Computed values

Crystal  Space group  Method  Remark  Result  lab value
rutile MnF₂  P4₂/mnm  DFT-r2SCAN  -  site magnetic moment (max.) 4.22 Bohr magnetons; spontaneous magnetization 0.00 T; energy of the lowest non-ferromagnetic order relative to the ferromagnetic state -32 meV per magnetic atom  ordered moment = 5 μB (rutile, for Mn)
Pd₄Cr  I4/m  DFT-r2SCAN  -  site magnetic moment (max.) 3.30 Bohr magnetons; spontaneous magnetization 0.00 T; magnitude of the spin polarisation P at the Fermi energy 0.00 %; energy of the lowest non-ferromagnetic order relative to the ferromagnetic state -86 meV per magnetic atom  -
Cu₃Sr₂O₅  Immm  r2SCAN+U  -  site magnetic moment (max.) 0.62 Bohr magnetons; spontaneous magnetization 0.00 T  -
tavorite VPO₄F  -  r2SCAN+rVV10  the magnetic order is undecided  site magnetic moment (max.) 0.81 Bohr magnetons; spontaneous magnetization 0.15 T; energy of the lowest non-ferromagnetic order relative to the ferromagnetic state 2 meV per magnetic atom  -
VHfO₄  P2/c  DFT-r2SCAN  the magnetic order is undecided  site magnetic moment (max.) 0.76 Bohr magnetons; spontaneous magnetization 0.00 T; energy of the lowest non-ferromagnetic order relative to the ferromagnetic state -1 meV per magnetic atom  -
InLa₂O₂  I4/mmm  DFT-r2SCAN  -  site magnetic moment (max.) 0.65 Bohr magnetons; spontaneous magnetization 0.00 T; energy of the lowest non-ferromagnetic order relative to the ferromagnetic state -32 meV per magnetic atom  -
Nb₂LiO₅  P2₁/c  r2SCANh  -  site magnetic moment (max.) 0.36 Bohr magnetons; spontaneous magnetization 0.00 T; energy of the lowest non-ferromagnetic order relative to the ferromagnetic state -1 meV per magnetic atom  -
FeCu₃Na₄O₈  R3̄m  DFT-r2SCAN  -  site magnetic moment (max.) 3.94 Bohr magnetons; spontaneous magnetization 0.00 T; energy of the lowest non-ferromagnetic order relative to the ferromagnetic state -3 meV per magnetic atom  -
MnMgF₅  P1̄  r2SCAN+U  -  site magnetic moment (max.) 3.27 Bohr magnetons; spontaneous magnetization 0.00 T; energy of the lowest non-ferromagnetic order relative to the ferromagnetic state -11 meV per magnetic atom  -
RuNaO₄  I4₁/a  DFT-r2SCAN  -  site magnetic moment (max.) 0.35 Bohr magnetons; spontaneous magnetization 0.00 T  -
NbMnSi  P-62m  DFT-r2SCAN  -  site magnetic moment (max.) 2.82 Bohr magnetons; spontaneous magnetization 0.00 T; magnitude of the spin polarisation P at the Fermi energy 0.00 %; energy of the lowest non-ferromagnetic order relative to the ferromagnetic state -80 meV per magnetic atom  -
Al₆PtGd₂Si₄  R3̄m  DFT-r2SCAN  the magnetic order is undecided  site magnetic moment (max.) 7.06 Bohr magnetons; spontaneous magnetization 0.65 T; magnitude of the spin polarisation P at the Fermi energy 7 %; energy of the lowest non-ferromagnetic order relative to the ferromagnetic state 1 meV per magnetic atom  -
holmium orthoferrite (FeHoO₃)  -  DFT-r2SCAN  4f moments left out  site magnetic moment (max.) 3.80 Bohr magnetons; spontaneous magnetization 0.00 T; energy of the lowest non-ferromagnetic order relative to the ferromagnetic state -279 meV per magnetic atom  ordered moment = 7.5 μB (for Ho, 1.25 K, neutron powder diffraction), saturation magnetisation = 0.009098 T (weak ferromagnetism of canted antiferromagnet)
Ni₃P₂O₈  Cmce  r2SCAN+U  the magnetic order is undecided  site magnetic moment (max.) 1.72 Bohr magnetons; spontaneous magnetization 0.19 T; energy of the lowest non-ferromagnetic order relative to the ferromagnetic state -3.2 meV per magnetic atom  -
TiSc  Pbcm  DFT-r2SCAN  -  site magnetic moment (max.) 0.63 Bohr magnetons; spontaneous magnetization 0.00 T; magnitude of the spin polarisation P at the Fermi energy 0.00 %; energy of the lowest non-ferromagnetic order relative to the ferromagnetic state -20 meV per magnetic atom  -
VCaOS₂  C2/m  r2SCAN+rVV10  -  site magnetic moment (max.) 1.15 Bohr magnetons; spontaneous magnetization 0.15 T; magnitude of the spin polarisation P at the Fermi energy 81 %; energy of the lowest non-ferromagnetic order relative to the ferromagnetic state 5 meV per magnetic atom  -
MgCrB4  Pbam  DFT-PBEsol  -  site magnetic moment (max.) 0.72 Bohr magnetons; spontaneous magnetization 0.00 T; magnitude of the spin polarisation P at the Fermi energy 0.00 %; energy of the lowest non-ferromagnetic order relative to the ferromagnetic state -20 meV per magnetic atom  -
MnLa₄OS₆  P6₃mc  DFT-r2SCAN  -  site magnetic moment (max.) 4.25 Bohr magnetons; spontaneous magnetization 0.00 T; energy of the lowest non-ferromagnetic order relative to the ferromagnetic state -29 meV per magnetic atom  -
RhMoTi₃  Cmcm  DFT-r2SCAN  the magnetic order is undecided  site magnetic moment (max.) 0.36 Bohr magnetons; spontaneous magnetization 0.00 T; magnitude of the spin polarisation P at the Fermi energy 0.00 %; energy of the lowest non-ferromagnetic order relative to the ferromagnetic state -4 meV per magnetic atom  -
GaFeTa₄  P4/mcc  DFT-r2SCAN  -  site magnetic moment (max.) 1.67 Bohr magnetons; spontaneous magnetization 0.00 T; magnitude of the spin polarisation P at the Fermi energy 0.00 %; energy of the lowest non-ferromagnetic order relative to the ferromagnetic state -31 meV per magnetic atom  -
Fe5Ni4  I4/mmm  DFT-r2SCAN  -  site magnetic moment (max.) 2.95 Bohr magnetons; spontaneous magnetization 1.94 T; magnitude of the spin polarisation P at the Fermi energy 59 %; energy of the lowest non-ferromagnetic order relative to the ferromagnetic state 34 meV per magnetic atom  -
Gd3InO6  R-3  r2SCAN+rVV10  -  site magnetic moment (max.) 6.84 Bohr magnetons; spontaneous magnetization 0.00 T; energy of the lowest non-ferromagnetic order relative to the ferromagnetic state -4 meV per magnetic atom  -
Zr4CoGa3  Pmm2  DFT-r2SCAN  -  site magnetic moment (max.) 1.23 Bohr magnetons; spontaneous magnetization 0.00 T; magnitude of the spin polarisation P at the Fermi energy 0.00 %; energy of the lowest non-ferromagnetic order relative to the ferromagnetic state -35 meV per magnetic atom  -
Ti₈O₁₃  C2/m  DFT-r2SCAN  the magnetic order is undecided  site magnetic moment (max.) 0.26 Bohr magnetons; spontaneous magnetization 0.07 T; magnitude of the spin polarisation P at the Fermi energy 28 %; energy of the lowest non-ferromagnetic order relative to the ferromagnetic state -1 meV per magnetic atom  -